First-principles data

In2GaAlS6 (indium gallium aluminum sulfide) (R3) was studied in PBE, where its atomic volume equals 20 A^3/atom.
Within PBE, Na2Pt intermetallic (P6_3/mmc) (+1.5% biaxial strain in the (10-10) plane) is found to have an atomic volume of 22 A^3/atom.
CrTiHfN3 (chromium titanium hafnium nitride) (P3m1) (+1% biaxial strain in the (0001) plane) was studied in SevenNet-0 (machine-learned potential), where its strain-induced change in total energy equals 2.522 meV/atom and its direction-averaged in-plane stress σip (positive for tension) equals 3.940 GPa.
ZnCl2 (zinc chloride) (R-3m) (at 1 GPa) was studied in PBE+D3(BJ), where its ε(0) equals 9.
Ba3ZrHf2O9 (barium zirconium hafnium oxide) (P-3m1) was studied in PBE, where its elastic modulus C44 equals 103.4 GPa.
Within GFN1-xTB (tight binding), NbMoS4 (niobium molybdenum sulfide) (P-6m2) (+1.5% uniaxial strain along [11-20]) is found to have an atomic volume of 17 A^3/atom.
HfTiSi2O8 (Pmmm) (-4.5% biaxial strain in the (010) plane, other dimensions held) was studied in PBEsol, where its conduction-band effective mass equals 0.70 m_0.
Within GFN1-xTB (tight binding), Co4GeSi3 (R3) (-2.4% biaxial strain in the (10-10) plane) is found to have a strain-induced change in total energy of 12.52 meV/atom and a direction-averaged in-plane stress σip (positive for tension) of -7.550 GPa.
Sr2ZrGeO6 (Amm2) was studied in r2SCAN+rVV10 (remark: doubtful: the cell is unstable against strain in DFT), where its Hill shear modulus equals 72.68 GPa, its Young's modulus (Voigt–Reuss–Hill average) equals 183.1 GPa, its isotropic Poisson ratio (VRH) equals 0.259, its polycrystalline longitudinal sound velocity equals 6.291 km s⁻¹, its shear sound speed (polycrystalline) equals 3.586 km s⁻¹ and its θD from elastic constants equals 507.5 K.
SrCo3Ru4O12 (Im-3) was studied in PBE+U, where its E_form equals -1.6 eV atom⁻¹.
LaIn3 (Pm-3m) was studied in SCAN, where its average DOS within approximately ±0.2 eV of the Fermi level equals 0.491 states/eV per atom and its ⟨vF⟩ equals 6.445 10⁵ m/s.
Experimentally, SrF2 (Fm-3m) has a volume of 16.26 Å³/atom (diffraction). cubic SrF2 (Fm-3m) was studied in vdW-DF-C09, where its atomic volume equals 16 A^3/atom.
Measurements on SiO2 (amorphous) find an electron mass of 0.5 m_e (film, tunnelling effective mass, thermally grown thin oxide, Fowler-Nordheim tunnelling). β-quartz SiO2 was studied in LDA, where its conduction-band effective mass equals 0.53 m_0.
Within B3LYP, Al4PSb2As (Pmm2) (at 8 GPa) is found to have a calculated electronic band gap of 1.9 eV.
NaLi2F3 (sodium lithium fluoride) (Immm) (at 4.5 GPa) was studied in PBE0@PBE, where its calculated electronic band gap equals 11.0 eV.
Ta2CrMoP4 (Pm) was studied in r2SCAN (remark: doubtful: it includes the strain energy of another functional's geometry), where its E_form equals -0.6 eV atom⁻¹.
In the lab, Rh (Fm-3m) at ambient pressure shows a volume of 13.75 Å³/atom (diffraction). Within GFN1-xTB (tight binding), Rh (at 5 GPa) is found to have an atomic volume of 14 A^3/atom.
Within PET-OMat-S (machine-learned potential), TiTaCo2Si2 (titanium tantalum cobalt silicide) (P2_1/m) is found to have an atomic volume of 13 A^3/atom.
Within PBE, Al2AsBi (P3m1) (on the lattice of Al2AsSb) is found to have a nearest-neighbor distance averaged over all atoms of 2.531 Å and an average Bi-site bond length (4 nearest neighbors) of 2.677 Å.
Within rev-vdW-DF2, Al3Fe (Pm-3m) (-2.4% biaxial strain in the (110) plane) (remark: doubtful) is found to have an atomic volume of 13 A^3/atom.
Within LDA, orthorhombic Ti3Sn (+2% uniaxial strain along [010]) is found to have an average DOS within approximately ±0.2 eV of the Fermi level of 0.915 states/eV per atom, a strain-induced change in total energy of 3.062 meV/atom and a uniaxial tensile stress (negative in compression) of 2.909 GPa.
Within PBE, Ba3AlPO7 (P6_3mc) is found to have a conduction-band effective mass of 0.51 m_0.
ReIrCu2P6 (rhenium iridium copper phosphide) (R-3) (at 4 GPa) was studied in LDA, where its calculated electronic band gap equals 0.0 eV.
SnSi6C7 (R3m) (-0.75% uniaxial strain along [0001]) was studied in PET-MAD-S 1.6+D3(BJ) (machine-learned potential), where its strain-induced change in total energy equals 0.926 meV/atom and its uniaxial tensile stress (negative in compression) equals -3.607 GPa.
SmMn2C2 (samarium manganese carbide) (Fddd) was studied in PBE, where its unit-cell parameter a equals 6.171 Å, its b-axis length equals 8.465 Å and its lattice parameter c equals 9.080 Å.
TiTa2Nb3N6 (P3m1) (+0.8% biaxial strain in the (0001) plane) was studied in PET-MAD-S 1.6 (machine-learned potential), where its strain-induced change in total energy equals 2.597 meV/atom and its direction-averaged in-plane stress σip (positive for tension) equals 4.776 GPa.
Within WC, ZrCoP (F-43m) is found to have an E_form of -1.1 eV atom⁻¹.
Sn2S3Se (Imm2) was studied in vdW-DF (remark: doubtful), where its harmonic average of the effective mass of holes over crystal directions equals 0.626 m_0.
NiZnSn8 intermetallic (C222) (-0.75% biaxial strain in the (100) plane) was studied in PBE, where its atomic volume equals 25 A^3/atom.
As measured, LaFe3B4O12 (R32) has a volume of 10.09 Å³/atom (diffraction). LaFe3B4O12 (R32) was studied in PBEsol (remark: not the ground state), where its atomic volume equals 10 A^3/atom.
Within PBE0@PBE, a sheet of WSe2 (on the lattice of WS2) is found to have a calculated electronic band gap of 2.6 eV.
Sr2TiSnO6 (strontium titanium tin oxide) (P4/mmm) was studied in PBEsol, where its atomic volume equals 13 A^3/atom.